Q: What does PBEsol give for Tl3AsS3 (space group R3m, no. 160) (applied [0001]–[11-20] shear of +4.5%)?
A: The m_h* (harmonic average over directions) is 0.367 m0, the strain energy is 1.149 meV per atom and the τ_shear is 0.319 GPa.

Task: estimate the PBEsol result for W2MoO9 (space group P-3m1, no. 164) (-1.2% biaxial strain parallel to (11-20)).
Answer: perpendicular strain ε_⊥ along the (11-20) normal 0.959 %

Task: estimate the WC result for B2 NiAl (space group Pm-3m) (-0.8% uniaxial strain along [001]).
Answer: DOS within ~0.2 eV of E_F 0.421 states/eV per atom and average Fermi velocity 7.317 10⁵ m/s

Task: estimate the PBE result for Hf4NbN5 (space group Immm).
Answer: DOS within ~0.2 eV of E_F 0.348 states/eV per atom

Task: estimate the LAK result for PbCaHfSnO6 (space group F-43m) (remark: doubtful).
Answer: m_h* (harmonic average over directions) 1.436 m0

Q: What does r2SCAN give for In3PSb2 (space group I4/mmm, no. 139) (pressurized to 1 GPa)?
A: The DOS within ~0.2 eV of E_F is 0.538 states/eV per atom.

Task: estimate the PBEsol result for SrSe (space group Fm-3m) (on the lattice of SrTe).
Answer: average high-frequency dielectric constant 5.088, directionally averaged long-wavelength refractive index 2.256 and linear birefringence (e-ray index minus o-ray index) 0.000
In experiments on unstrained SrSe (Fm-3m), the refractive index is 2.22 (at 589 nm). In experiments on unstrained SrSe (rock-salt, Fm-3m), the electronic permittivity is 4.8.

Task: estimate the PBE result for VNi2 (space group I4/mmm).
Answer: C44 95.43 GPa

Q: What does rSCAN give for Pb2SnZrO6 (space group P4/mmm, no. 123) (remark: doubtful)?
A: The m_h* (harmonic average over directions) is 1.645 m0.

Q: What does PBEsol give for cuprite (Cu2O) (+2.4% biaxial strain parallel to (001))?
A: The atomic volume is 12.6 Å³ per atom.
Experimentally, unstrained Cu2O (Pn-3m) has a volume of 12.97 Å³/atom (diffraction).

Task: estimate the HSE06 result for BaAgAs (space group P63/mmc, no. 194) (under uniaxial strain of +1.5% in the [0001] direction).
Answer: calculated minimum direct band gap 0.539 eV

Q: What does r2SCAN give for ScAlN2 (space group R-3m, no. 166)?
A: The atomic volume is 9.8 Å³ per atom.

Q: What does AM05 give for Sr2RuBiO6 (space group Fm-3m, no. 225) (remark: not the ground state)?
A: The net magnetization is 0.30 Bohr magnetons per atom.

Q: What does PBE give for La4Ni3O8 (space group I4/mmm) (+2% biaxial strain in the (100) plane) (remark: doubtful)?
A: The DOS within ~0.4 eV of E_F is 0.244 states/eV per atom, the near-E_F spin polarization is -37.70 % and the highest spin magnetic moment among all atomic sites is 0.635 μ_B.

Task: estimate the r2SCAN result for Pb4HgSnS6 (space group P-3m1, no. 164) (remark: doubtful: it includes the strain energy of another functional's geometry).
Answer: formation enthalpy -0.53 eV atom⁻¹

Q: What does LDA give for Janus SnSSe?
A: The C33 is 40.18 GPa and the C44 is 14.87 GPa.

Q: What does PBE give for Co3Pd5Ni2 (space group P3m1, no. 156) (pressurized to 2.5 GPa)?
A: The DOS within ~0.2 eV of E_F is 1.336 states/eV per atom, the near-E_F spin polarization is -67.56 % and the highest spin magnetic moment among all atomic sites is 2.004 μ_B.

Q: What does r2SCAN+rVV10 give for W2Mo2SeTe7 (space group Pm, no. 6) (applied [010]–[001] shear of +4.5%)?
A: The mean nearest-neighbor separation is 2.710 angstrom, the minimum first-shell distance around Se is 2.630 angstrom and the longest Se–neighbour distance in the first coordination sphere is 2.719 angstrom.

Task: estimate the PBEsol result for CdTe (in the unit cell of HgTe).
Answer: m_h* (harmonic average over directions) 0.134 m0
Measurements on unstrained CdTe (zincblende, F-43m) find a hole mass of 0.75 m_e.

Task: estimate the PET-OMAD-S (machine-learned potential) result for GaAl2Sb3 (space group P3m1, no. 156) (under uniaxial strain of -1.2% in the [0001] direction).
Answer: atomic volume 28.7 Å³ per atom

Q: What does PBEsol give for rock-salt ScN (+1.5% biaxial strain parallel to (001))?
A: The atomic volume is 11.4 Å³ per atom.
Measurements on unstrained ScN (Fm-3m) find a volume of 10.94 Å³/atom (diffraction).

Task: estimate the vdW-DF-cx result for B2 CoGa (space group Pm-3m).
Answer: atomic volume 11.8 Å³ per atom
In the lab, CoGa (Pm-3m) shows a volume of 11.98 Å³/atom (diffraction).

Q: What does PBE give for La2Y2Lu2O9 (space group P3m1) (+1.2% uniaxial strain along [0001])?
A: The atomic volume is 14.6 Å³ per atom.

Task: estimate the LDA result for FeNi2 (space group Cmmm, no. 65) (remark: doubtful: it includes the strain energy of another functional's geometry).
Answer: formation enthalpy -0.02 eV atom⁻¹

Task: estimate the PBE result for RbInTe2 (space group I4/mcm, no. 140).
Answer: atomic volume 38.4 Å³ per atom

Q: What does MACE-MPA-0+D3(BJ) (machine-learned potential) give for Sn2GeSe6 (space group P-31m) (+2.4% biaxial strain in the (0001) plane) (remark: without LO-TO splitting)?
A: The maximum zone-center phonon frequency (no LO-TO splitting) is 201 1/cm.

Task: estimate the PBE result for beta-Si3N4 (space group P63/m).
Answer: K_0 234 GPa
When it is measured, the bulk modulus is 270 GPa (equation of state).

Q: What does HSE06 give for HfGeSiO6 (space group P2)?
A: The calculated VBM–CBM gap is 6.22 eV.

Q: What does PBEsol give for rutile-type CaBr2 (space group P42/mnm) (+1% uniaxial strain along [110])?
A: The m_e* is 0.77 m0.

Q: What does PET-MAD-S 1.6 (machine-learned potential) give for a freestanding sheet of Al2BN3 (under an in-plane biaxial strain of -1%)?
A: The lowest zone-centre optic mode frequency (negative when imaginary) is 136.2 1/cm.

Q: What does MACE-MPA-0 (machine-learned potential) give for Mn4AuZn3 (space group P4/mmm, no. 123) (uniaxial ε_[100] = +1%, ε_⊥ = 0)?
A: The strain energy is 0.459 meV per atom and the stress along the uniaxial loading direction (positive for tension) is 0.995 GPa.

Task: estimate the SevenNet-l3i5 (machine-learned potential) result for NbWGe2Si2 (space group Cm, no. 8) (-1% biaxial strain parallel to (001)).
Answer: strain energy 2.790 meV per atom and half-trace of the in-plane stress tensor (compression negative) -3.031 GPa